r2SCAN gives Mn$_{2}$Cu$_{3}$Ga in R$\bar{3}$m, no. 166 a K$_{0}$ of 124 GPa.
r2SCAN+rVV10 predicts that LaSi$_{3}$As$_{5}$ in P$\bar{1}$, no. 2 has a ρ of 4.69 g/cm³, a formation energy ΔE$_{cp}$ relative to the most competing phases of 85 meV per atom and an energy of cohesion of 4.19 eV atom⁻¹.
r2SCAN+rVV10 predicts that V$_{3}$PdSb$_{3}$ in P3$_{1}$12, no. 151 has a mean atomic volume of 19.3 Å^3/atom.
r2SCAN predicts that Sc$_{4}$BN$_{5}$ in Cmcm, no. 63 has a calculated min. direct gap of 1.51 eV.
r2SCAN gives MgZn$_{3}$Se$_{4}$ in Pmn2$_{1}$, no. 31 a ρ of 4.71 g/cm³, a formation energy ΔE$_{cp}$ relative to the most competing phases of 12 meV per atom and an energy of cohesion of 3.02 eV atom⁻¹.
r2SCAN predicts that ZnO in Pa$\bar{3}$, no. 205 has a mean atomic volume of 10.8 Å^3/atom. Measurements on ZnO (P63mc) find a volume of 11.90 Å³/atom (298 K, diffraction).
r2SCAN gives SrScZrN$_{3}$ in I4mm, no. 107 a net magnetization of 0.00 μB per atom.
HSE06 gives AgInSe$_{2}$ in P3m1, no. 156 a calculated min. direct gap of 1.11 eV. When AgInSe2 (chalcopyrite, I-42d) is measured, the band gap is 1.24 eV (300 K).